Computed values

r2SCAN meta-GGA gives K2Mn3S4 [C222] a net magnetic moment μ of 0.56 Bohr magnetons per atom.
r2SCAN meta-GGA predicts that LiLuSi [P-62m] has a density of 6.23 g/cm3, an E_compound − E_competing phases of -53 meV/atom, a cohesive energy E_c of 4.15 eV atom⁻¹ and a density of states at the Fermi level of 0.07 per eV per atom.
PET-OMATPES, in a cluster expansion on structures that the potential relaxed and DFT didn't gives MnNi3 [P6_3/mmc] an order–disorder T_c (MLIP cluster expansion) of 1981 K, an onset temperature of the fully disordered phase (ML-potential cluster expansion) of 2016 K, a cluster-expansion antisite content at 1000 K based on a machine-learning force field of 0.4 % and an ordering energy from an MLIP-based cluster expansion of 101 meV/atom.
PET-MAD predicts that hexagonal LaPO4 has a MLIP-predicted thermal pressure coefficient αK_T at 300 K of 1.02 MPa/K.
r2SCAN meta-GGA gives Ba2Be2HfO6 [C222] a volume of 13.9 Å³ per atom.
r2SCAN meta-GGA gives Li2BaF4 [I422] a volume of 14.3 Å³ per atom.
r²SCAN+rVV10 gives CaHgSn [R3m] a density of 7.51 g/cm3, an E_compound − E_competing phases of 23 meV/atom, a cohesive energy E_c of 2.75 eV atom⁻¹ and a density of states at the Fermi level of 0.14 per eV per atom.
r2SCAN meta-GGA gives base-centered orthorhombic (BCO) TiNi a heat of formation of -0.40 eV atom⁻¹. Experiment gives TiNi (CsCl type, Pm-3m) a formation enthalpy of -15.9 kcal/mol, or -0.345 eV/atom (298 K).
DFT (PBE) gives YTe [P6_3/mmc] a heat of formation of -1.29 eV atom⁻¹.
r²SCAN+rVV10 predicts that Li2MnN2 [I-4] has a largest local moment of 2.57 Bohr magnetons, a saturation magnetic polarisation J_s of 0.00 T, a magnitude of the spin polarisation P at the Fermi energy of 0.0 % and an energy gain of the FM state over the most stable alternative spin configuration of -60 meV per magnetic atom.
r2SCAN meta-GGA predicts that Au3In2Sn4 [Imm2] has a heat of formation of -0.14 eV atom⁻¹.
DFT (PBE) predicts that Cs2Cu2ZrTe4 [P42/mcm] (no spin) has a calculated band gap E_g of 1.35 eV.
r²SCAN+rVV10 gives Rb2MgNiCl6 [P4/mmm] a largest local moment of 1.55 Bohr magnetons, a saturation magnetic polarisation J_s of 0.00 T and an energy gain of the FM state over the most stable alternative spin configuration of -174 meV per magnetic atom.
DFT (PBE) gives Re3N7 [P-42_1m] (without spin polarization) a density of 6.27 g/cm3 and a cohesive energy E_c of 5.65 eV atom⁻¹.
r²SCAN+rVV10 predicts that Rb4CuO2I2 [Fmmm] has a heat of formation of -1.38 eV atom⁻¹.
r2SCAN meta-GGA gives NiPdF4 [P-421m] a largest local moment of 1.69 Bohr magnetons, a saturation magnetic polarisation J_s of 0.00 T and an energy gain of the FM state over the most stable alternative spin configuration of -58 meV per magnetic atom.
r2SCAN meta-GGA gives BaMnNH [P4/nmm] a calculated band gap E_g of 1.01 eV.
an optimally tuned hybrid (PBE-based) predicts that TlPbI3 [Cmcm] has an optimally tuned α_SR of 39.0 % and a quadratic spread of the Wannier function used to tune the functional of 3.11 Å².
r²SCAN+D4 predicts that NH3S2O2 [Cm] has a density of 2.01 g/cm3 and an E_compound − E_competing phases of 120 meV/atom.
r2SCAN meta-GGA gives Cs2MgSn [Cmcm] a density of 3.53 g/cm3 and a cohesive energy E_c of 1.83 eV atom⁻¹.
DFT (PBE) gives ZnS2O7 [C2] a density of 3.17 g/cm3, an E_compound − E_competing phases of 35 meV/atom and a cohesive energy E_c of 4.16 eV atom⁻¹.
r2SCAN meta-GGA gives CsYCdSe3 [R3m] a density of 5.03 g/cm3 and an E_compound − E_competing phases of 26 meV/atom. Experiment gives CsYCdSe3 (orthorhombic, Cmcm) a density of 5.114 g/cm³ (153 K, calculated from X-ray cell).
r²SCAN+rVV10 gives KPrO2 [R-3m] a density of 4.92 g/cm3 and an E_compound − E_competing phases of -123 meV/atom.
r2SCAN meta-GGA gives Ba2FeBe3As4 [P4/nmm] a net magnetic moment μ of 0.00 Bohr magnetons per atom.
r2SCAN meta-GGA predicts that Sc3Ni2CuGa3 [P-62m] (without spin polarization) has a volume of 15.6 Å³ per atom.
r²SCANh gives LaCoO2 [R-3m] a calculated min. direct gap of 2.23 eV and a density of 5.26 g/cm3.
r²SCAN+rVV10 gives delafossite AgInO2 [R-3m] a volume of 14.6 Å³ per atom. When AgInO2 (R-3m) is measured, the volume is 14.63 Å³/atom (diffraction).
r²SCAN+rVV10 gives CsTl3Cl4 [Im-3m] a net magnetic moment μ of 0.00 Bohr magnetons per atom.
HSE06 hybrid DFT gives CsLuI3 [P6_3/mmc] a calculated band gap E_g of 0.00 eV.
r²SCAN+U predicts that Fr2Rb2V3F10 [I4/mmm] has a calculated min. direct gap of 2.46 eV.
HSE06 hybrid DFT gives Ra2BiTaO6 [R-3m] a heat of formation of -2.48 eV atom⁻¹.
r2SCAN meta-GGA gives KI3 [P4/mmm] a volume of 50.2 Å³ per atom.